Within BEEF-vdW, hexagonal Cs₅KBi₂ [P6̄m2] is found to have an average volume per atom of 61.4 Å³/atom.

Within BEEF-vdW, orthorhombic HfNb₂P [Cmcm] (at 15 GPa) is found to have an average volume per atom of 16.2 Å³/atom.

Within r2SCAN meta-GGA, cubic Rb₂SiH₆ [Fm3̄m] ((111) biaxial strain, ε = -3%) is found to have a hole effective mass (harmonic mean over directions) of 1.390 m_e, a total energy per atom referenced to zero strain of 3.794 meV per atom and an average in-plane normal stress (+ tensile, − compressive) of -1.307 GPa.

SnGePb4 [P-3m1] (at 1 GPa) was studied in LAK, where its density of states within about 0.4 eV of the Fermi energy equals 0.229 states/eV per atom.

Within r2SCAN meta-GGA, PuAl3 [Pm-3m] is found to have a density of states within about 0.4 eV of the Fermi energy of 0.913 states/eV per atom and a maximum spin magnetic moment on a single atom of 5.199 μB.

Within rVV10, P4SO6 [P21/c] (remark: without LO-TO splitting) is found to have a highest Γ-point phonon frequency of 895 1/cm.

TiNbRh6Tl4 [Cmmm] was studied in HISS+SOC, where its calculated Eg equals 0.00 eV.

Within DFT (PBEsol), tetragonal Fe₂Pd₉Bi [I4/mmm] (at 5 GPa) (remark: not the ground state) is found to have an a-axis length of 5.493 Å, a lattice constant c of 23.20 Å, a volumetric mass density of 12.13 g cm⁻³, a mean nearest-neighbour distance of 2.700 Å, a smallest first-neighbour distance of bismuth of 2.747 Å and a distance from bismuth to the furthest atom in its first coordination sphere of 2.794 Å.

orthorhombic MnFeGe [Pmmn] was studied in PBEsol+DMFT, where its maximum long-time d-shell magnetic moment in the paramagnetic phase equals 2.722 μB and its largest instantaneous d-shell moment m_inst equals 3.084 μB.

Within DFT (PBEsol), hexagonal CsScS₂ [P6₃/mmc] (at 1 GPa) is found to have an average electron effective mass of 0.51 m_e.

Within GLLB-SC, tetragonal Sr₂TaNbN₂O₄ [P4cc] (remark: doubtful) is found to have a hole effective mass (harmonic mean over directions) of 0.609 m_e.

Within MACE-MPA-0 (machine-learned potential), rhombohedral Mo₃Pt₂Cu₃ [R32] is found to have a lowest Γ-point phonon frequency excluding acoustic modes (imaginary reported as negative) of 69.22 1/cm.

Within HISS, tetragonal AsPO₄ [I4₁/a] (at 6 GPa) is found to have a calculated lowest direct bandgap of 5.378 eV.

hexagonal Hf₃GeN₂ [P6₃/mmc] was studied in r2SCAN meta-GGA, where its volumetric mass density equals 12.75 g cm⁻³, its mean nearest-neighbour distance equals 2.342 Å, its a-axis length equals 3.175 Å, its lattice constant c equals 18.99 Å and its mean radius of the first coordination shell around the hafnium site equals 2.251 Å.

Within BEEF-vdW, Er2NO [R-3m] (remark: not the ground state) is found to have a net magnetization of 1.27 μB per atom.

monoclinic CsCrSb₂S₇ [C2] (parallel (FM) spin order) was studied in DFT (PBEsol), where its net magnetization equals 0.27 μB per atom.

Within HSE06+D3, C2ZnN2 [I-42d] (at 12 GPa) is found to have a calculated lowest direct bandgap of 6.233 eV.

monoclinic Mn₂Au₄Ag₃ [C2/m] was studied in DFT (PBEsol), where its net magnetization equals 0.93 μB per atom.

cubic RhGa [P2₁3] ((001) biaxial strain, ε = +1%) was studied in DFT (PBEsol), where its average volume per atom equals 14.0 Å³/atom. In experiments on unstrained RhGa (Pm-3m), the volume is 13.55 Å³/atom (diffraction).

tetragonal Fe₃Co₄Si [I4/mmm] was studied in HSE06 hybrid DFT, where its average volume per atom equals 11.5 Å³/atom.

Within TASK, Al2SSeTe [P1] (P1 order with 62% unlike pairs) is found to have a strong-absorption edge at α = 10 × 10⁴ cm⁻¹ of 4.492 eV, a 589 nm reflectivity of 15.23 %, a n at 589 nm of 2.280, a k at 589 nm of 0.000, a n at 193 nm of 2.590 and a k at 193 nm of 1.637.

Within SOGGA, trigonal CoAuAgSn₂ [P3m1] (FM) is found to have an average volume per atom of 18.3 Å³/atom.

Within DFT (PBEsol), TiVNi2Si4 [P4/mmm] (P4/mmm order with 67% unlike pairs) is found to have a density of states within about 0.4 eV of the Fermi energy of 0.605 states/eV per atom and a total energy minus that of the P4/mmm configuration in which 33% of pairs are unlike of 2.744 meV per atom.

trigonal Zr₃S₄Te₂ [P3m1] was studied in vdW-DF2, where its density of states within about 0.2 eV of the Fermi energy equals 0.257 states/eV per atom.